{"compound": "Pb2RbCsBr6", "space_group": "Pmn21", "method": "DFT-LDA", "formation energy [eV per atom]": -1.6}
{"compound": "Zn4SSe2Te", "space_group": "P-4m2", "method": "GAM", "formation energy [eV per atom]": -0.5}
{"compound": "MnRh2Al3", "space_group": "P4/mmm", "method": "SOGGA", "formation energy [eV per atom]": -0.8}
{"compound": "wurtzite mercuric sulfide", "expt.": "HgS (phase not stated): formation enthalpy -58.16 kJ/mol (298 K)", "method": "rev-vdW-DF2", "formation energy [eV per atom]": -0.2}
{"compound": "TaZrC", "space_group": "P31m", "method": "SevenNet-0 (machine-learned potential)", "formation energy [eV per atom]": -0.6}
{"compound": "NbHf3CN3", "space_group": "Pm-3m", "method": "r2SCAN meta-GGA", "formation energy [eV per atom]": -1.5}
{"compound": "InPd3", "space_group": "Pm-3m", "expt.": "InPd3 (I4/mmm): formation enthalpy -212.6 kJ/mol (powder, 320 K, liquid-tin solution calorimetry)", "method": "mBEEF", "formation energy [eV per atom]": -0.5}
{"compound": "Mo2VS3Se3", "space_group": "P3m1", "method": "DFT (PBEsol)", "remark": "doubtful: it includes the strain energy of another functional's geometry", "formation energy [eV per atom]": -0.7}
{"compound": "YBa3", "space_group": "Fm-3m", "method": "HSE06 hybrid DFT", "formation energy [eV per atom]": 0.2}
{"compound": "SnHgCuNaS4", "space_group": "I-4", "method": "r2SCAN meta-GGA", "formation energy [eV per atom]": -0.6}
{"compound": "AlInScZr", "space_group": "I4/mmm", "method": "DFT (PBEsol)", "formation energy [eV per atom]": -0.4}
{"compound": "HfPtNiGa", "space_group": "P-6m2", "method": "DFT-LDA", "formation energy [eV per atom]": -0.8}
{"compound": "Rb2LiSb", "space_group": "F-43m", "method": "DFT (PBEsol)", "formation energy [eV per atom]": -0.3}
{"compound": "AuRbSe", "space_group": "Cmcm", "method": "HSE06 hybrid DFT", "formation energy [eV per atom]": -0.8}
{"compound": "ZnZr5", "space_group": "P-62m", "method": "HSE06 hybrid DFT", "formation energy [eV per atom]": 0.0}
{"compound": "AlCu2Rh", "space_group": "F-43m", "method": "HSE06 hybrid DFT", "formation energy [eV per atom]": -0.5}
{"compound": "HgPbK2Cl6", "space_group": "R3", "method": "DFT (PBEsol)", "formation energy [eV per atom]": -1.4}
{"compound": "SnInRhBa", "space_group": "R3m", "method": "TM", "remark": "doubtful: it includes the strain energy of another functional's geometry", "formation energy [eV per atom]": -0.5}
{"compound": "TlLi2PBr6", "space_group": "R-3", "method": "AM05", "formation energy [eV per atom]": -0.9}
{"compound": "MgAu2Al", "space_group": "P63/mmc", "method": "HSE06 hybrid DFT", "formation energy [eV per atom]": -0.5}
{"compound": "Ge2IBr3", "space_group": "P-3m1", "method": "rVV10", "formation energy [eV per atom]": -0.8}
{"compound": "AlB4N5", "space_group": "I-4m2", "method": "DFT-LDA", "remark": "doubtful: it includes the strain energy of another functional's geometry", "formation energy [eV per atom]": -1.5}
{"compound": "MoYRa2O6", "space_group": "Fm-3m", "method": "DFT (PBEsol)", "formation energy [eV per atom]": -2.8}
{"compound": "Rh2GaB2", "space_group": "I4/mmm", "method": "DFT (PBEsol)", "formation energy [eV per atom]": -0.4}
{"compound": "Ti3Si", "space_group": "Pm-3n", "method": "r2SCAN meta-GGA", "formation energy [eV per atom]": -0.5}
{"compound": "PtNi4Ti", "space_group": "F-43m", "method": "DFT-LDA", "remark": "doubtful: it includes the strain energy of another functional's geometry", "formation energy [eV per atom]": -0.4}
{"compound": "AlGaInP3", "space_group": "Cmc21", "method": "PET-MAD-S 1.6 (machine-learned potential)", "formation energy [eV per atom]": -0.5}
{"compound": "In2TiLa5N2", "space_group": "I4/mmm", "method": "HSE06 hybrid DFT", "formation energy [eV per atom]": -0.9}
{"compound": "LiNaSeO4", "space_group": "F-43m", "method": "r2SCAN meta-GGA", "formation energy [eV per atom]": -1.4}
{"compound": "Zn3InGaO6", "space_group": "R3m", "method": "r2SCAN meta-GGA", "formation energy [eV per atom]": -1.8}
{"compound": "Co3Fe3Ti2TaSi3", "space_group": "Imm2", "method": "DFT (PBEsol)", "formation energy [eV per atom]": -0.6}
{"compound": "Al6ZrHf2", "space_group": "P6/mmm", "method": "HSE06 hybrid DFT", "remark": "doubtful: it includes the strain energy of another functional's geometry", "formation energy [eV per atom]": -0.4}